DFT results

HSE06 run on Fe2Co3Ni2 (C2/m), (100) surface, 3.8 Å film (remark: doubtful: it includes the strain energy of another functional's geometry) finished: surface energy = 2.16 J/m²
r2SCAN run on ScOsGe (P-62m), Ge-site As (next to 6 Os and 3 Sc), 1 in every 9 substituted finished: lattice constant a = 6.920 Å, lattice constant c = 3.500 Å, mean distance from the doped site to its 9 nearest neighbours = 2.571 Å, change in volume per atom = 0.416 %
HSE06+D3 run on LaH2I (R-3m) finished: mean electron effective mass = 1.46 electron masses
HSE06 run on β-CuCNS (P63mc), Cu-site Sc, 1 in every 8 substituted finished: calculated widest gap near the Fermi level = 2.088 eV, calculated gap between filled and empty levels = 0.519 eV, net spin moment of the cell = 2 μB, largest spin moment on one atom = 0.882 μB [lab value: undoped CuCNS (P63mc): band gap 3.6 eV]
HSE06 run on (001)-oriented SrAg2Te2 surface (C2/c), 10.1 Å thick film finished: electron affinity = 2.88 eV
PBEsol run on Sr2AuAl (R3m), neutral vacant Sr site (site 2 of 2), 52-atom simulation cell, with respect to the elemental phases finished: formation energy = 1.90 eV
r2SCAN run on InMn2GaO6 (R3), O-site N (3-fold site), 1 in every 24 substituted finished: substitution energy = 3.46 eV
r²SCAN+rVV10 run on Ti2TaNbCo12 (P4/mmm), neutral vacant Ti site, periodic cell with 32 atoms finished: density of states within about 0.4 eV of the Fermi level = 0.739 states/eV per atom, spin polarisation near the Fermi level = -86.30 %, net spin moment of the cell = 21.72 μB, largest spin moment on one atom = 1.412 μB
PET-OMat-S+D3(BJ) (machine-learned potential) run on VTe2H (R3m), ultrathin sheet, layer count 1 finished: formation energy = -0.20 eV per atom
HSE06 run on TaPt4 (I4/m), (101) surface, 13.3 Å film finished: density of states within about 0.2 eV of the Fermi level = 0.484 states/eV per atom
HSE06 run on (010)-oriented Cd4HgS4Se surface (Imm2), 4.2 Å thick film finished: calculated smallest direct gap = 2.506 eV
r2SCAN run on La4IrPdTe2 (P2/m), neutral interstitial C atom, periodic cell with 32 atoms finished: density of states within about 0.4 eV of the Fermi level = 0.558 states/eV per atom
PBEsol+DMFT run on (0001)-oriented Pd3NiSb8 surface (R-3), 7.4 Å thick film finished: largest lasting moment of a d shell in the paramagnet = 0.045 μB, largest instantaneous moment of a d shell = 0.966 μB, mass enhancement of the quasiparticles = 1.034
HSE06+D3(BJ) run on Zr2PS2 (R-3m), C substituting for S, 1 in 14 finished: density of states within about 0.4 eV of the Fermi level = 0.187 states/eV per atom
PET-OMAD-S (machine-learned potential) run on SrZnCl4 (I41/a) finished: volume = 24.6 Å³ per atom
r2SCAN run on SrTiF6 (Fm-3m), Bi substituting for Ti, 1 in 4 finished: mean distance from the doped site to its 6 nearest neighbours = 2.136 Å, change in volume per atom = -15.82 %
r²SCAN+rVV10 run on (100)-oriented Rb2HOCl surface (P21/m), 12.5 Å thick film finished: ionization potential = 4.36 eV
PET-OMat-S (machine-learned potential) run on Co3CuAl (P2/m) finished: transverse speed of sound in a polycrystal = 3.011 km/s, elastic Debye temperature = 442.3 K
evGW0@r²SCAN run on CsLiMgS2 (C2/m), S-site P (5-fold site), 1 in every 12 substituted (remark: doubtful) finished: calculated widest gap near the Fermi level = 2.486 eV
TM run on Ni6In2C (Fm-3m), neutral C vacancy, 36-atom cell, from the pure elements (remark: doubtful: it includes the strain energy of another functional's geometry) finished: formation energy = 0.55 eV
PBEsol+DMFT run on CoPt4 (I4/mmm), neutral vacant Co site, periodic cell with 25 atoms finished: largest lasting moment of a d shell in the paramagnet = 1.470 μB, largest instantaneous moment of a d shell = 1.897 μB
HSE06 run on (100)-oriented SrCuGaN surface (P4/nmm), 3.7 Å thick film (remark: doubtful) finished: density of states within about 0.2 eV of the Fermi level = 0.260 states/eV per atom
HSE06 run on BeCd3S4 (I-42m) finished: calculated band gap = 2.70 eV
r²SCAN+SOC run on (10-10)-oriented YTaN2 surface (R-3m), 3.7 Å thick film (remark: doubtful) finished: density of states within about 0.2 eV of the Fermi level = 0.359 states/eV per atom
PBEsol+DMFT run on Sc3Fe4Ge2Si2 (Immm) (remark: not the ground state) finished: largest lasting moment of a d shell in the paramagnet = 1.105 μB, largest instantaneous moment of a d shell = 2.016 μB
AM05 run on CaLa2Cu2Al7 (C2/m), neutral Ca-on-La antisite defect, 36-atom simulation cell, with respect to the elemental phases (remark: doubtful: it includes the strain energy of another functional's geometry) finished: formation energy = 0.45 eV
HSE06 run on (110)-oriented TaCoAl2 surface (P4/mmm), 6.0 Å thick film finished: density of states within about 0.2 eV of the Fermi level = 0.297 states/eV per atom, largest spin moment on one atom = 1.704 μB
LDA run on Cs2ScCl5 (P4/mmm), I substituting for Cl (6-fold site), 1 in 20 (remark: doubtful: it includes the strain energy of another functional's geometry) finished: substitution energy = 1.61 eV
PET-OMat-S (machine-learned potential) run on TaNb2Mn3 (P4/mmm), neutral Nb-on-Ta antisite defect, 24-atom simulation cell, with respect to the elemental phases finished: formation energy = 0.32 eV
r²SCAN+D3(BJ) run on Sc4TiIr5 (P4/mmm) (remark: doubtful) finished: density of states within about 0.2 eV of the Fermi level = 0.402 states/eV per atom
r2SCAN run on CsLaMnCl6 (P312) finished: lattice constant a = 7.001 Å, lattice constant c = 7.669 Å
HSE06 run on Sc3GeTe2 (Fddd) (remark: doubtful: it includes the strain energy of another functional's geometry) finished: formation energy = -1.27 eV per atom